Computed values

[HSE06] Rb3PdH5 (P4/mbm): computed Eg (direct) = 3.81 eV
[r2SCAN] YNpCN (P4/nmm): E_form = -1.06 eV atom⁻¹
[r2SCAN] MnVTe2 (P-3m1): E_form = -0.59 eV atom⁻¹
[PBE] CsVN2 (Fd-3m): net magnetic moment μ = 0.00 μB/atom
[r2SCAN fit to orders, mean field] KMnF4 (R-3), transition: Curie: mean-field estimate of the Curie point from Jij fitted to spin-configuration energies = 149 K
[r2SCAN] YTaNb3N5 (R-3m): E_form = -1.41 eV atom⁻¹
[r2SCAN] SrAl2O4 (P6322): E_form = -3.29 eV atom⁻¹ [lab value: SrAl2O4 (P21): formation enthalpy = -554.98 kcal/mol, or -3.438 eV/atom (298 K)]
[r2SCAN+rVV10] CuAu2TaTe4 (P-42m): shear modulus of elasticity = 20 GPa, E-modulus = 51 GPa
[r2SCAN+rVV10] Fr3AlCl6 (C2/c): net magnetic moment μ = 0.00 μB/atom
[r2SCAN+rVV10] Rb2AgPS4 (P-1): computed band-gap energy = 2.68 eV [lab value: band gap = 2.6 eV (298 K, diffuse reflectance)]
[r2SCAN] MnNi3CuGa (C2): volume per atom = 11.7 Å³/atom
[r2SCAN] Rb2Ti3Ru3Te6 (P-6): net magnetic moment μ = 0.00 μB/atom
[r2SCAN] K2ZnGe3 (P6/mmm), spin-paired calculation: volume per atom = 27.5 Å³/atom
[PBE] CeTa4B5 (Cmcm): largest atomic magnetic moment = 0.32 μB, magnetization = 0.00 T, modulus of the electron spin polarization P(EF) = 0.0 %, min(E_non-FM) − EFM = -4 meV per magnetic atom
[r2SCAN+rVV10] K2ZnSnSe4 (I-42m): E_form = -1.01 eV atom⁻¹
[r2SCAN+U] Rb2CoPdF6 (Fm-3m): largest atomic magnetic moment = 2.68 μB, magnetization = 0.39 T
[r2SCAN] Cs4SnCl6 (R-3c): E_form = -1.99 eV atom⁻¹
[HSE06] Al(IO3)3 (P6_3): computed band-gap energy = 4.87 eV
[r2SCAN] RbOH (P2_1/m): net magnetic moment μ = 0.00 μB/atom
[PBE] Rb2NbF6 (P-3m1): volume per atom = 18.2 Å³/atom [lab value: volume = 17.03 Å³/atom (293 K, diffraction)]
[r2SCAN+rVV10] YZrSb (I4/mmm) (remark: the magnetic order is undecided): largest atomic magnetic moment = 0.08 μB, magnetization = 0.05 T, modulus of the electron spin polarization P(EF) = 21 %, min(E_non-FM) − EFM = 0.0 meV per magnetic atom
[HSE06] Ca2TiReO6 (P21/c): E_form = -2.72 eV atom⁻¹
[r2SCAN] Sr2MnAlO5 (Pmc21): volume per atom = 13.1 Å³/atom
[HSE06] BaSrAg2As2 (P-3m1): volume per atom = 26.5 Å³/atom